DFT results

Crystal	Space group	System	measured	Theory	Remark	Calculated minimum vertical band gap [eV]
Na2FeO4	Cmcm, No. 63	NM calculation	-	HSE	doubtful: the step to a band edge, which was taken from another method's bands, may not hold here	0.939
clinoenstatite (MgSiO3)	-	+1.6% equibiaxial strain in (010)	unstrained MgSiO3 (enstatite, Pbca): band gap = 8.8 eV (300 K, normal-incidence specular reflectance)	HSEsol	-	6.486
Mg4SnSiO8	C2/m, No. 12	-	-	GGA-PBEsol	-	3.066
Mg2ZnPAs	P3m1	-	-	PBE0@PBE	-	2.245
SrCl2	Pnnm, No. 58	fixed CaCl2 cell	unstrained SrCl2 (Fm-3m): band gap = 7.5 eV	GW (G0W0@PBE)	-	8.117
HfO2	Pca21, No. 29	-	HfO2 (phase not stated): smallest direct gap = 5.9 eV	HSE06@PBE	-	6.645
BN	F-43m, No. 216	uniaxial [110] strain of -2.4%	BN (hexagonal (layered), P63/mmc): smallest direct gap = 6.42 eV (film, 300 K, photocurrent excitation spectroscopy)	HSE	-	10.18
Ag3AsS3	C2/c	-1% uniaxial strain along [001]	unstrained Ag3AsS3 (R3c): smallest direct gap = 2.17 eV (optical absorption)	mBJ	-	2.327